L10 FeNi, (001) in-plane biaxial strain of -1%
functional: PBEsol
average volume per atom: 10.6 Å^3/atom
measured: unstrained FeNi (P4/mmm): volume = 11.49 Å³/atom (diffraction)

TiV2WN4 (Pmm2), +0.8% biaxial strain in the (001) plane
functional: PET-OMat-S (machine-learned potential)
average volume per atom: 9.4 Å^3/atom

ordered Sn0.5Si0.5C (No. 115)
functional: r2SCAN+SOC
average volume per atom: 13.0 Å^3/atom

MgSc2Ga2 (No. 127), (001) in-plane biaxial strain of +0.5%
functional: r2SCAN
average volume per atom: 20.0 Å^3/atom
measured: unstrained MgSc2Ga2 (P4/mbm): volume = 20.07 Å³/atom (293 K, diffraction)

ordered W0.5Mo0.5Al5 (No. 149), at a pressure of 8 GPa
functional: RPBE+SOC
average volume per atom: 14.8 Å^3/atom

BaH2 (No. 194)
functional: PBE
average volume per atom: 17.1 Å^3/atom
measured: BaH2 (Pnma): volume = 18.54 Å³/atom (diffraction)

NaTi2CP (No. 99)
functional: PBEsol
average volume per atom: 18.7 Å^3/atom

Pb2SnTiO6 (No. 123), at a pressure of 6 GPa
functional: PBE
average volume per atom: 13.0 Å^3/atom

ScAl3O6 (No. 6)
functional: SevenNet-l3i5 (machine-learned potential)
average volume per atom: 15.0 Å^3/atom

NiAuIn (No. 156)
functional: PBEsol
average volume per atom: 15.9 Å^3/atom

GaSe (P-6m2)
functional: r2SCAN+D3(BJ)
average volume per atom: 24.5 Å^3/atom
measured: volume = 24.14 Å³/atom (diffraction)

Pb4MgS4Se (No. 8)
functional: PET-OMat-S (machine-learned potential)
average volume per atom: 25.9 Å^3/atom

LiLaCdP2 (No. 47), at a pressure of 2.5 GPa
functional: PBE
average volume per atom: 19.5 Å^3/atom

NiAlF5 (No. 12), (001) in-plane biaxial strain of -1.6%
functional: CHGNet 0.3.0 (machine-learned potential)
average volume per atom: 11.4 Å^3/atom

ZrS2 (P21/c)
functional: PET-OMAD-S (machine-learned potential)
average volume per atom: 19.8 Å^3/atom

CdCl2-type NiCl2
functional: rev-vdW-DF2
average volume per atom: 19.4 Å^3/atom
measured: volume = 20.31 Å³/atom (diffraction)